Formula; Symmetry; System; Theory; Remark; Atomic volume [Å³ per atom]; observed
ruthenium cobalt silicide RuCoSi4; R-3m; under 12 GPa; PET-OMat-S (machine-learned potential); -; 13; -
tantalum hafnium carbide TaHfC2; P-3m1; -; revTPSS; -; 12; -
manganese zirconium oxide MnZrO3; R3c; (0001)-plane biaxial strain: -1%; PBE; -; 12; -
scandium aluminum nitride ScAlN2; C2/m; (001)-plane biaxial strain: +3%; PBEsol; -; 10; -
yttrium scandium aluminum nitride YScAl4N6; Cm; (001)-plane biaxial strain: +1.5%; PET-MAD-S 1.6 (machine-learned potential); -; 10; -
tungsten disulphide; P63/mmc; (0001)-plane biaxial strain: +3.6%; GFN1-xTB (tight binding); -; 18; unstrained WS2 (P63/mmc): volume 17.68 Å³/atom (diffraction)
barium lead tin oxide Ba3PbSn4O12; Pmm2; -; MACE-MPA-0 (machine-learned potential); -; 14; -
manganese iron chromium sulfide MnFeCr4S8; F-43m; -; SevenNet-0 (machine-learned potential); not the ground state; 18; -
copper tin oxide CuSnO2; P4mm; (001)-plane biaxial strain: -1%; rev-vdW-DF2; -; 16; -
indium tin telluride InSnTe2; P4/mmm; (001)-plane biaxial strain: +1%; LDA; -; 30; -
tantalum vanadium sulfide TaVS5; I4mm; -; PBE; -; 32; -
vanadium tin antimonide V6SnSb; Pm-3; (110)-plane biaxial strain: +2%; PBE; -; 15; -
yttrium scandium nitride Y2Sc3N5; C2/m; under uniaxial strain of +3% in the [100] direction; PET-OMAD-S (machine-learned potential); -; 13; -
aluminum antimonide; -; under uniaxial strain of -2% in the [111] direction; LDA; -; 28; unstrained AlSb (F-43m): volume 28.86 Å³/atom (diffraction)
L10 iron platinum; P4/mmm; -; RPBE; -; 14; volume 13.80 Å³/atom (diffraction)
intermetallic LiPdAl2; Fm-3m; -; PET-OMAD-S (machine-learned potential); -; 14; volume 13.81 Å³/atom (diffraction)
zirconium titanium silicide ZrTiSi2; P21/m; -; PBE; -; 16; -
Co2NiSi6; P-3m1; -; PET-OMat-S (machine-learned potential); -; 13; -
TiO2; P42/nmc; -; PET-OMat-S+D3(BJ) (machine-learned potential); -; 10; TiO2 (P42/mnm): volume 10.39 Å³/atom (300 K, diffraction)
HfZr2TiSi8; Amm2; -; PW91; -; 16; -
intermetallic Mn2CdZn; P4/mmm; -; PET-OMat-S (machine-learned potential); -; 15; -
GeSi7; P-4m2; -; GFN1-xTB (tight binding); -; 22; -
CrP2O7; P21; -; PBE+U; -; 13; -
antimony; Pm-3m; -; PBEsol; -; 29; volume 31.55 Å³/atom (diffraction)
magnesium zinc oxide Mg5Zn2O7; I4/mmm; under uniaxial strain of +1.2% in the [001] direction; rigid-ion Morse (force field); -; 9; -
Heusler AuAgZn2; -; -; r2SCAN; -; 15; volume 15.60 Å³/atom (diffraction)
platinum germanide PtGe4; Ccce; -; rev-vdW-DF2; -; 19; -
manganese(II) titanate-II; -; under 4 GPa; rigid-ion Morse (force field); -; 11; MnTiO3 (R-3) at ambient pressure: volume 10.89 Å³/atom (diffraction)
CdZnSSe; Pmm2; (100)-plane biaxial strain: +0.75%; Stillinger-Weber (force field); -; 24; -
platinum palladium nickel germanide PtPdNi2Ge4; Pm; (001)-plane biaxial strain: -2.4%; PBEsol; -; 14; -
rutile hafnia; -; -; PBE+U; -; 13; HfO2 (P21/c): volume 11.53 Å³/atom (diffraction)
intermetallic AuAgGa4; Pmn21; (010)-plane biaxial strain: +0.8%; PBEsol; -; 18; -